In the lab, Al5Gd3O12 (Ia-3d) shows an optical gap of 5.87 eV (garnet, UV/vis absorption). According to HSE06 hybrid DFT, Al₅Gd₃O₁₂ (No. 230) has a calculated band-gap energy of 5.78 eV. At the HSE06 hybrid DFT level, Pb2ZrTiN4 (P4mm) shows a calculated band-gap energy of 1.12 eV. In the lab, unstrained CdSnP2 (chalcopyrite, I-42d) shows a band gap of 1.17 eV (298 K, direct). According to B3PW91, chalcopyrite CdSnP2 (I-42d) (-2% biaxial strain in the (100) plane) has a calculated band-gap energy of 1.52 eV. At the r2SCANh level, PtS₄Se₂Sn₂ (No. 12) shows a calculated band-gap energy of 1.19 eV. According to MVS, Ge₂NiRuSm (No. 119) (at 3 GPa) has a calculated band-gap energy of 0.00 eV. According to DFT (PBEsol), AsGaPt₅ (No. 123) (+4.5% shear, axes [100] and [001]) has a calculated band-gap energy of 0.00 eV. According to DD-RSH-CAM, AlPTe2Se2 (P1) has a calculated band-gap energy of 1.55 eV. According to HSE12s, C₂H₄Sb₄ (No. 14) (+2% (010) biaxial strain, out-of-plane dimension fixed) has a calculated band-gap energy of 0.00 eV. At the PBEsol0 level, PbSe₂ (No. 60) shows a calculated band-gap energy of 1.10 eV. At the optPBE-vdW level, ordered Fe₂CoSi₀.₅Ge₀.₅ (No. 115) (+6.75% shear, axes [001] and [100]) shows a calculated band-gap energy of 0.00 eV. Measurements on GdNbO4 (C2/c) find an optical gap of 4.93 eV (from a fit that allows for excitons, at an unstated temperature, by diffuse reflectance, on a powder). At the PBE0 level, GdNbO4 (C2/c) (+1% uniaxial strain along [010]) (remark: doubtful: the k-points may have missed a band edge, or a crossing of bands) shows a calculated band-gap energy of 5.92 eV. At the HSE06 hybrid DFT level, Ga₃HfZn₃ (No. 166) (-0.5% isotropic strain within the (0001) plane) shows a calculated band-gap energy of 0.00 eV. According to HSE06 hybrid DFT, AlO₃Si (No. 162) (+2% uniaxial strain parallel to [11̄00]) has a calculated band-gap energy of 6.73 eV. According to HISS+SOC, HgNaPbSb (No. 216) has a calculated band-gap energy of 0.00 eV. According to B1WC, AsLuOV (No. 51) has a calculated band-gap energy of 1.13 eV. According to r2SCAN meta-GGA, CuAl2PSe2 (I-4m2) has a calculated band-gap energy of 1.32 eV.